Calculated properties

At the HSE12s level, L-cysteine form I (C3H7NO2S) shows a calculated energy band gap of 6.25 eV. When C3H7NO2S (P212121) is measured, the optical gap is 4.62 eV (powder, UV transmission in KBr pellet).